First-principles data

BiSbO₃ [P2₁/c] was studied in PBEsol, where its crystallographic density Dx equals 7.33 g/cc.
La₂V₂C₃ [C2/m] was studied in r2SCAN, where its magnetic moment equals 0.00 Bohr magnetons per atom.
Li₄Ni₄FeO₉ [C2/m] was studied in r2SCAN+U, where its magnetic moment equals 0.56 Bohr magnetons per atom.
Within r2SCAN+rVV10, LaBi₃S₆ [P2₁/c] (remark: without LO-TO splitting) is found to have a highest Γ-point phonon frequency of 305 cm-1.
Within G0W0 from r2SCAN, hexagonal zinc telluride [P6₃mc] (start: r²SCAN) is found to have a lowest direct QP gap from one-shot GW starting from r2SCAN of 2.63 eV and a minimum direct gap minus fundamental gap from G0W0 on top of r2SCAN of 0.00 eV. Experimentally, ZnTe (P63mc) has a band gap of 2.3 eV (nanostructure, micro-photoluminescence of single nanowires at room temperature).
xenotime-type lutetium orthophosphate was studied in PBEsol, fully quasi-harmonic, where its mean linear thermal expansion coefficient at 300 K (full QHA, PBEsol) equals 4.4 10⁻⁶/K. When LuPO4 (I41/amd) is measured, the linear thermal expansion coefficient is 6.2 10⁻⁶/K (zircon, 293 to 1273 K, dilatometer).
Within r2SCAN, CuNi₄O₅ [I4/m] is found to have an enthalpy of formation of -1.04 eV per atom.
Within r2SCAN, NaAl₂Ge [I4/mmm] is found to have a mean atomic volume of 19.7 Å^3/atom.